DFT (LDA) run on strontium lanthanum oxide (SrLaO4) (Cm) finished: near-Fermi-level density of states (DOS, window half-width ≈ 0.4 eV) = 0.970 states/eV per atom
PET-OMat-S (machine-learned potential) run on AlAsInN (R3m) finished: cell volume per atom = 19.0 A^3/atom
PET-MAD-S 1.6 (machine-learned potential) run on In3Ga4BSb8 (P3m1), -1.2% uniaxial strain along [11-20] finished: strain energy = 0.932 meV atom⁻¹, stress along the uniaxial loading direction (positive for tension) = -0.827 GPa
vdW-DF-C09 run on sodium aluminum sulfide (NaAlS2) (R3m), on the lattice of AgAlS2 finished: calculated direct band gap = 3.013 eV
PBEsol+D4+SOC run on Sb3Se4 (P6_3/m) (remark: doubtful: it includes the strain energy of another functional's geometry) finished: ΔH_f = -0.05 eV per atom
DFT-HSE06 run on SrAuS2 (C2/m) finished: volumetric mass density = 5.809 g/cm^3, avg. NN distance r_NN = 2.507 Å, lattice parameter a = 8.071 Å, lattice parameter b = 11.51 Å, c = 4.292 Å, cell angle beta (conventional cell) = 90.43 deg
DFT-HSE06 run on AuCNO (Cmcm) finished: calculated bandgap = 1.90 eV
DFT-PBEsol run on titanium gallium nitride (Ti8GaN4) (I4/m) finished: calculated bandgap = 0.00 eV
PET-OMAD-S (machine-learned potential) run on GaAl4As5 (I-4m2) (remark: without LO-TO splitting) finished: ω_max(Γ) = 385 1/cm
MACE-MPA-0 (machine-learned potential) run on Ba2SrIn3Sn3H3 (R3) finished: ΔH_f = -0.44 eV per atom
mBEEF run on BiFe2O8Sb (Immm) (remark: doubtful: the gap is so narrow that the bands may be crossed or inverted) finished: calculated direct band gap = 0.080 eV
rev-vdW-DF2 run on lead tin sulfide (Pb3SnS4) (Pmm2), +2.4% uniaxial strain along [010] finished: longest Sn bond length in the first coordination shell = 3.233 Å, avg. transverse strain ε_T = -0.798 %
BEEF-vdW run on cubic MgO4Ti2 finished: near-Fermi-level density of states (DOS, window half-width ≈ 0.4 eV) = 0.626 states/eV per atom
MN12-SX run on ordered PtS0.2Se1.6Te0.2 (P3m1), -1% biaxial strain in the (0001) plane (remark: doubtful) finished: calculated direct band gap = 1.053 eV
rVV10 run on C6H6N2OS2 (P2_1), at 2 GPa finished: lowest optical-branch frequency at the BZ center (negative for an imaginary mode) = 65.93 1/cm
mTASK run on Lu2CrAlO6 (P4/mmm) (remark: not the ground state) finished: net magnetization = 0.30 Bohr magnetons per atom
r2SCAN+D3(BJ) run on HfVSn2S8 (P3m1), -0.5% biaxial strain in the (0001) plane finished: cell volume per atom = 21.3 A^3/atom
DFT (LDA) run on Ba2ScBiO6 (Fm-3m) (remark: doubtful: it includes the strain energy of another functional's geometry) finished: ΔH_f = -2.79 eV per atom
DFT-PBEsol run on niobium vanadium germanide (NbV2Ge6) (C222) finished: ΔH_f = -0.33 eV per atom
DFT-PBEsol run on MgGeO3 (Pbca), -1.5% biaxial strain in the (001) plane finished: effective mass of electrons = 0.37 m0
DFT-HSE06 run on MnPt2Pd8 (C2/m), spins ferromagnetic finished: net magnetization = 0.76 Bohr magnetons per atom
vdW-DF2 run on titanium bismuth oxide (TiBiO3) (R-3c) finished: near-Fermi-level density of states (DOS, window half-width ≈ 0.2 eV) = 0.573 states/eV per atom
DFT (LDA) run on W2Re2S7Te (Pm) finished: ΔH_f = -0.76 eV per atom
DFT-HSE06 run on PdNiInSn (P4mm), on the lattice of PdNiInBi finished: calculated bandgap = 0.00 eV
DFT-r2SCAN run on intermetallic Ti2NbMn3 (P4/mmm), -1.5% uniaxial strain along [001] finished: avg. transverse strain ε_T = 0.363 %
rVV10 run on C7H8N4Se (P2_1) finished: cell volume per atom = 10.3 A^3/atom
r2SCAN+rVV10 run on BiCo2Cu2In2Sb (P1) finished: near-Fermi-level density of states (DOS, window half-width ≈ 0.4 eV) = 0.548 states/eV per atom
mTASK run on C4H10Se (P2_1), at 3 GPa finished: effective mass of electrons = 1.34 m0
GW (G0W0 from r2SCAN) run on copper indium tin telluride (CuInSnTe4) (I-4) finished: calculated direct band gap = 1.052 eV
DFT-HSE06 run on Co2AlGe (Fm-3m) finished: near-Fermi-level density of states (DOS, window half-width ≈ 0.2 eV) = 0.210 states/eV per atom, spin polarisation of the electronic states near the Fermi level = 11.01 %, maximum atom-resolved spin moment = 0.969 μ_B
DFT-HSE06 run on NiAs-type NbS (P63/mmc), -2.25% uniaxial strain along [11-20] finished: cell volume per atom = 15.1 A^3/atom [expt.: unstrained NbS (P63/mmc): volume = 15.42 Å³/atom (diffraction)]
r2SCAN+SOC run on Mg2AgAu3Hg10 (Cm) finished: calculated bandgap = 0.00 eV